Computed values

Crystal  Space group  Case  Functional  Remark  Result  lab value
TiPdSi2  Pmc21  +1% biaxial strain in the (100) plane  DFT (r2SCAN)  -  density of electronic states g(E) within roughly 0.2 eV on either side of the Fermi level 0.367 states/eV per atom  -
Cd3STe2  I-4m2, #119  -  DFT (PBE)  -  volume per atom 32.6 Å^3/atom  -
TiSnTe4  P2/m, #10  -  PBE+D3(BJ)  -  volume per atom 28.6 Å^3/atom  -
magnesium  C2/m, #12  -  DFT (PBE)  doubtful  density of electronic states g(E) within roughly 0.2 eV on either side of the Fermi level 0.443 states/eV per atom; Fermi-surface average of v_F 9.094 10⁵ m/s  -
zinc germanium nitride  Ima2, #46  -  PET-OMat-S (machine-learned potential)  without LO-TO splitting  highest-frequency Γ mode without LO–TO splitting 825 cm^-1  ZnGeN2 (Pna21): highest zone-centre phonon = 785.9 cm⁻¹ (single crystal, polarized micro-Raman)
hcp rhodium  P6_3/mmc, #194  under uniaxial strain of -0.5% in the [0001] direction  revPBE  -  theoretical band gap 0.00 eV  unstrained Rh (Fm-3m): band gap = 0 eV (a metal, no gap)
Na6CTe  P-6m2, #187  -  PET-OMat-S (machine-learned potential)  -  heat of formation 0.17 eV atom⁻¹  -
AlTaO4  P-4m2  -  GW (G0W0 from PBE)  -  theoretical band gap 4.48 eV  -
hafnium titanate  P-4m2, #115  P = 5 GPa  GLLB-SC  -  theoretical band gap 4.46 eV  HfTiO4 (orthorhombic, Pbcn): optical gap = 3.42 eV (film, annealed, indirect allowed transition, XPS Hf:Ti 0.38:0.62, optical absorption)
TaNbGa6  P4/mmm  -1.5% biaxial strain in the (001) plane  DFT (r2SCAN)  -  lattice parameter a 3.733 angstrom; lattice parameter c 8.747 angstrom; volumetric mass density 9.431 g/cm³; mean nearest-neighbor separation 2.639 angstrom; shortest Ta–X distance (X in the first shell) 2.639 angstrom; longest Ta bond length in the first coordination shell 2.872 angstrom  -
rhombohedral graphite (C)  R-3m  started as C2/m  rVV10  -  volume per atom 8.9 Å^3/atom  volume = 8.74 Å³/atom (diffraction)
wurtzite gallium phosphide  P6_3mc, #186  (0001) in-plane biaxial strain of -1.5%  DFT (r2SCAN)  -  lattice parameter a 3.784 angstrom; lattice parameter c 6.371 angstrom; volumetric mass density 4.232 g/cm³; mean nearest-neighbor separation 2.335 angstrom; shortest Ga–X distance (X in the first shell) 2.335 angstrom; longest Ga bond length in the first coordination shell 2.363 angstrom  GaP (P63mc): a = 3.839, c = 6.34 Å (nanostructure, powder X-ray diffraction); unstrained GaP (zincblende, F-43m): density = 4.13 g/cm³ (300 K)
barium hexafluorotitanate  P2/m, #10  -  PET-MAD-S 1.6 (machine-learned potential)  -  wavenumber of the lowest-lying optical phonon at the Brillouin zone centre (negative if imaginary) -440.1 cm^-1  -
Ba2ZrTiO6  P4/mmm, #123  under uniaxial strain of +3% in the [110] direction  DFT (PBEsol)  -  theoretical band gap 2.11 eV  unstrained Ba2ZrTiO6 (alloy, Pm-3m): band gap = 3.3 eV (diffuse reflectance)
InAlPAs  R3m, #160  shear strain of +2.25% between the [1-100] and [0001] directions  GLLB-SC  -  theoretical minimum vertical band gap 1.484 eV  -
Pb2NbSnO6  P4/mmm, #123  P = 12 GPa  rev-vdW-DF2  -  DOS(E_F) 0.625 states/eV per atom  -